Simulation summary

r2SCAN+rVV10 gives La4Sb3 in I-43d, No. 220 an E_form of -1.34 eV/atom. In the lab, it shows a formation enthalpy of -832.1 kJ/mol (300 K, direct-reaction isoperibol calorimetry).
HSE06 hybrid DFT gives Cu2InAlSe4 in I-4 an E_form of -0.70 eV/atom.
r2SCAN+rVV10 predicts that Sn2(BF4)F3 in P2_1/c, No. 14 has an E_form of -2.73 eV/atom.
r2SCAN meta-GGA gives Mn3Ru2Si3 in P63/mcm an E_form of -0.38 eV/atom.
r2SCAN+U gives NaCa4Ti4TaSi5O25 in P1 an E_form of -3.31 eV/atom.
BEEF-vdW predicts that Mg3Ir in P6_3/mmc, No. 194 has an E_form of -0.30 eV/atom.
HSE06 hybrid DFT predicts that K4UO5 in I4/m, No. 87 has an E_form of -2.33 eV/atom.
r2SCAN+rVV10 gives LiTi5Sb3 in P63/mcm an E_form of -0.50 eV/atom.
r2SCAN meta-GGA gives Hf2Ta2C3 in R-3m, No. 166 an E_form of -0.92 eV/atom.
r2SCAN meta-GGA gives UFe2SiC in Cmcm, No. 63 an E_form of -0.31 eV/atom.
r2SCAN+rVV10 predicts that indium monoselenide in P-3m1, No. 164 has an E_form of -0.65 eV/atom. In experiments on InSe (phase not stated), the formation enthalpy is -120 kJ/mol.
HSE06 hybrid DFT predicts that sulvanite-type copper niobium sulfide in P-43m, No. 215 has an E_form of -0.74 eV/atom.
r2SCAN meta-GGA predicts that La7TmNb24O72 in Cm has an E_form of -3.11 eV/atom.
r2SCAN+rVV10 gives Pt2Bi5 in C2/c, No. 15 an E_form of -0.18 eV/atom.
r2SCAN meta-GGA predicts that Ag16CuHg7Si8O32 in P2 has an E_form of -1.24 eV/atom.
DFT (PBEsol) gives ordered Hf0.5Zr0.5C in P4/mmm, No. 123 an E_form of -0.96 eV/atom.
r2SCAN meta-GGA gives NiCu2H in P4/nmm, No. 129 an E_form of -0.01 eV/atom.
r2SCAN meta-GGA gives Co2Ir in P63/mmc an E_form of 0.04 eV/atom.
r2SCAN meta-GGA predicts that FeRh7 in Fm-3m, No. 225 has an E_form of -0.07 eV/atom.
r2SCANh predicts that Ba8MgSn7O16 in Cm, No. 8 has an E_form of -2.24 eV/atom.
r2SCAN+rVV10 predicts that Sr2TaMoO6 in I4/m, No. 87 has an E_form of -3.04 eV/atom.
r2SCAN meta-GGA predicts that Li2AuSn in F-43m, No. 216 has an E_form of -0.55 eV/atom.
r2SCAN+U gives MgFe2Ti2Sn(PO4)6 in R3, No. 146 an E_form of -2.52 eV/atom.
r2SCAN+rVV10 predicts that LaCdAsO in P4/nmm has an E_form of -2.04 eV/atom.
r2SCAN meta-GGA predicts that double perovskite Sr2CaReO6 has an E_form of -2.76 eV/atom.
r2SCAN meta-GGA predicts that D022 hafnium trialuminide in I4/mmm, No. 139 has an E_form of -0.42 eV/atom.
r2SCAN+rVV10 predicts that CaAg8Cd3Si4Te8Se8 in C2 has an E_form of -0.36 eV/atom.
r2SCAN+U predicts that Sr7Cu8MgO16 in Cm has an E_form of -1.92 eV/atom.
r2SCANh predicts that Ag8Cd4Si4SeS15 in Cm, No. 8 has an E_form of -0.59 eV/atom.
r2SCAN meta-GGA gives SrMgAg5 in I-4m2, No. 119 an E_form of -0.20 eV/atom.
r2SCAN meta-GGA predicts that hexagonal perovskite Ba5Ta4O15 has an E_form of -3.32 eV/atom.
r2SCAN+rVV10 gives Sr6ZrO8 in Fm-3m, No. 225 an E_form of -3.22 eV/atom.